Computed values

Within PBEsol+D3, InGaN2 (space group P3m1) (pressure: 9 GPa) is found to have a lowest ω_opt(Γ) (< 0 if imaginary) of 95.96 1/cm.

alpha-quartz SiO2 was studied in r²SCAN, where its theoretical electronic band gap equals 6.34 eV. When it is measured, the band gap is 8.6 eV (XPS valence edge plus core-level electron energy loss onset).

Sc2In2AlN5 (space group C2/m) was studied in GGA-PBEsol, where its theoretical smallest direct gap equals 1.580 eV.

A sheet of MgPbO2 was studied in PBE0@PBE, where its theoretical electronic band gap equals 4.54 eV.

Within GGA-PBEsol, HfSiC2 (space group P63mc) (P3m1 order with 50% unlike pairs) is found to have a theoretical electronic band gap of 0.97 eV.

Within GGA-PBEsol, Na2ScBiSb (space group P4/nmm) (+2.4% (001) biaxial strain) is found to have a cell volume per atom of 31.3 Å³ per atom.

Within GGA-PBE, PbAg2ZrTe4 (space group Cmm2) is found to have a theoretical electronic band gap of 1.04 eV.

Within GGA-PBEsol, Co2Pd3Si10 (space group I4/mmm) (+1.6% (001) biaxial strain) is found to have a lattice strain perpendicular to the (001) planes of -2.313 %.

Within GGA-PBE, CaPt2Al9 (space group P6/mmm) (+2% biaxial strain in the (0001) plane, other dimensions held) is found to have an average DOS within approximately ±0.4 eV of the Fermi level of 0.364 states/eV per atom, a strain energy of 11.03 meV atom⁻¹ and a mean biaxial stress (tension positive) of 4.404 GPa.

hexagonal diamond Si (space group P6_3/mmc) was studied in HSE06@PBE, where its theoretical smallest direct gap equals 1.626 eV. In experiments on Si (phase not stated), the smallest direct gap is 3.4 eV (4 K).

In2SbBi (space group R3m) (+0.8% (0001) biaxial strain) was studied in PBE+D3(BJ), where its cell volume per atom equals 37.4 Å³ per atom.

wurtzite SnC (space group P6_3mc) was studied in r²SCAN, where its cell volume per atom equals 16.1 Å³ per atom.

Within rev-vdW-DF2, Mo2S3Te (space group P-3m1) (P3m1 order with 5% unlike pairs) is found to have a theoretical electronic band gap of 0.18 eV.

Ga4P3F3 (space group C2) was studied in GGA-PBE, where its formation energy equals -1.04 eV/atom.

Zr3Nb2O10 (space group C2/m) (-1.6% [100] uniaxial strain) was studied in GGA-PBEsol, where its cell volume per atom equals 10.5 Å³ per atom.

alpha-Sr3P2O8 (space group R-3m) (+2% [11-20] uniaxial strain) was studied in LAK, where its cell volume per atom equals 13.1 Å³ per atom. When unstrained Sr3P2O8 (R-3m) is measured, the volume is 12.69 Å³/atom (diffraction).